Q: What does r²SCAN give for intermetallic Ho2Hg3Pb3 (Pmmm)?
A: The plasma energy in r2SCAN is 5.78 eV, the resistivity at 300 K of a square wire 8 nm wide in r2SCAN is 43.5 μΩ cm, the phonon-limited resistivity at 77 K by Ziman's formula in r2SCAN is 6.99 μΩ cm, the Drude lifetime of the electrons at 300 K is 4.94 fs, the rise of the phonon-limited resistivity with temperature at 300 K in r2SCAN is 0.337 % per K and the ratio of the highest to the lowest resistivity by direction in r2SCAN is 1.09.

Q: What does r²SCAN give for LiBC (P63/mmc)?
A: The net moment is 0.00 μB/atom.

Task: estimate the r²SCAN+rVV10 result for huttonite (ThSiO4).
Answer: density 7.28 g/cm³, energy above competing phases -16 meV/atom and cohesive energy 7.43 eV/atom
Measurements on ThSiO4 (P21/c) find a density of 7.1 g/cm³ (huttonite (monazite group), natural mineral).

Task: estimate the Boltzmann equation in r²SCAN+rVV10 result for ordered Mg0.5Hg0.5Se (Pmn21).
Answer: share of the lattice thermal conductivity that is tunnelling between modes at 300 K by the Boltzmann equation in r2SCAN 14.00 %, ratio of the best direction's lattice thermal conductivity to the worst's at 300 K by the Boltzmann equation in r2SCAN 2.47, lattice thermal conductivity in its worst direction at 300 K by the Boltzmann equation in r2SCAN 0.43 W/(m K), mean width of the phonons, as a share of their frequency, at 300 K by the Boltzmann equation in r2SCAN 6.10 % and mean lattice thermal conductivity at 300 K by the Boltzmann equation in r2SCAN 0.74 W/(m K)

Task: estimate the Boltzmann equation in r²SCAN+U result for CoSn(BO3)2 (R-3).
Answer: share of the lattice thermal conductivity that is tunnelling between modes at 300 K by the Boltzmann equation in r2SCAN+U 1.51 % and mean width of the phonons, as a share of their frequency, in r2SCAN+U at 300 K 0.9 %

Q: What does r²SCAN give for intermetallic NbMo3 (Immm)?
A: The net moment is 0.00 μB/atom.

Q: What does r²SCAN+U give for the barium zinc vanadium oxide BaZnV2O7 (P21/c)?
A: The static permittivity is 11.7.

Task: estimate the r²SCAN+rVV10 result for the barium bismuth oxide BaBi2O4 (C2/m).
Answer: energy of formation -1.88 eV/atom

Q: What does r²SCAN give for the magnesium zinc arsenide Mg2ZnAs2 (P3m1) (temperature: 900, carriers: electrons, doping: 19)?
A: The ratio of the best axis's peak power factor with electrons at 900 K by AMSET to the worst axis's at that doping is 3.4, the peak figure of merit with electrons at 900 K for an assumed lattice is 1.29, the electrons' deformation potential is 2.2 eV and the electronic permittivity, as AMSET was given it is 10.8.

Task: estimate the the bands' velocities (r²SCAN, with PBEsol's spin-orbit correction) result for ordered Hf0.25Ti0.75N (Pm-3m).
Answer: plasma energy in r2SCAN, with any correction for spin-orbit coupling 7.61 eV

Task: estimate the QSGW with the vertex result for In2AgPSe2 (I-4m2).
Answer: band gap by QSGW with the vertex 1.08 eV and least direct gap by QSGW with the vertex 1.08 eV

Task: estimate the r²SCAN result for Pd2ZrIn (Fm-3m).
Answer: root-mean-square Fermi velocity 4.51 10⁵ m/s, plasma frequency along a 4.42 eV, plasma frequency along b 4.42 eV and plasma frequency along c 4.42 eV

Task: estimate the r²SCAN result for the hafnium oxide Hf2O (Pnnm).
Answer: volume 15.2 Å³/atom

Task: estimate the r²SCAN result for Mg2GaSbO6 (R3) (temperature: 300, grain: 20).
Answer: lattice thermal conductivity along c at 300 K by the Boltzmann equation in r2SCAN 10.30 W/(m K)

Task: estimate the r²SCAN result for RbSbTeO6 (Imma) (temperature: 300).
Answer: lattice thermal conductivity along c at 300 K by the Boltzmann equation in r2SCAN 3.00 W/(m K)

Q: What does r²SCAN+DMFT at 600 K with no U on the anions, paramagnetic, at long wavelengths give for RhSbO4 (I41md)?
A: The long-wave refractive index by DMFT is 2.52.

Task: estimate the r²SCAN result for 3R-NiAgO2 (R-3m).
Answer: volume 11.3 Å³/atom
Experimentally, NiAgO2 (R-3m) has a volume of 11.45 Å³/atom (diffraction).

Q: What does r²SCAN give for the calcium aluminum tantalum oxide CaAlTaO5 (C2/c)?
A: The volume is 12.6 Å³/atom.
When CaAlTaO5 (P21/c) is measured, the volume is 12.47 Å³/atom (170 K, diffraction).

Task: estimate the r²SCAN+rVV10 result for the scandium titanium antimonide ScTiSb (I4/mmm).
Answer: energy of formation -0.82 eV/atom

Task: estimate the r²SCAN+rVV10 result for the copper cadmium gallium telluride CuCd2GaTe4 (I-42m).
Answer: volume 30.6 Å³/atom

Q: What does r²SCAN give for the (111) surface plane of iron indium nitride Fe7InN2 (Fm-3m)?
A: The surface energy is 1.42 J/m2.

Q: What does r²SCAN give for GaOF (P41212)?
A: The shear modulus is 31 GPa and the Young's modulus is 85 GPa.

Task: estimate the r²SCAN, of the electrons alone, at long wavelengths result for MgO (F-43m).
Answer: birefringence 0.000 and refractive index 1.688
When MgO (Fm-3m) is measured, the refractive index is 1.736 (visible spectrum).

Q: What does HSE06 give for the lutetium titanium tantalum oxide LuTiTaO6 (P21/c)?
A: The net moment is 0.00 μB/atom.

Task: estimate the r²SCAN result for intermetallic LaCd9Al2 (I41/amd).
Answer: net moment 0.00 μB/atom

Q: What does r²SCAN give for Cd3ZnSe4 (I-42m)?
A: The net moment is 0.00 μB/atom.

Task: estimate the r²SCAN+DMFT at 600 K with a fixed double counting, paramagnetic, with an assumed rate for phonons result for the iron aluminum germanide Fe4AlGe (C2/m).
Answer: resistivity at 600 K by DMFT 111 μΩ cm and Seebeck coefficient at 600 K by DMFT -1.6 μV/K

Task: estimate the r²SCAN result for the scandium titanium nitride ScTi3N4 (Cmmm).
Answer: density 5.14 g/cm³, energy above competing phases 11 meV/atom, cohesive energy 6.65 eV/atom and states at Fermi level 0.38 per eV per atom

Q: What does r²SCAN give for intermetallic ZrAuGa (P-6m2)?
A: The energy of formation is -0.68 eV/atom.

Task: estimate the r²SCAN result for L10 NiPt (P4/mmm).
Answer: volume 13.1 Å³/atom

Task: estimate the r²SCAN result for Na2SrAl4Si4O16 (Iba2).
Answer: electronic permittivity 2.46, lowest optical vibration 35 cm⁻¹, highest vibration at Γ, with the longitudinal shift 1155 cm⁻¹ and polar coupling factor 1/ε∞ − 1/ε0 0.2479

Q: What does r²SCAN give for intermetallic MoRu3 (P-6m2)?
A: The ratio of the second-greatest to the greatest of the three principal plasma energies is 1, the share of sunlight that a flat surface absorbs is 28 %, the transmittance of daylight through a film 200 nm thick is 0.00 %, the plasmonic quality −ε1/ε2 at 555 nm is 0.07, the reflectance at 555 nm is 69 % and the contrast of the reflectance between polarisations at 555 nm is 4 points.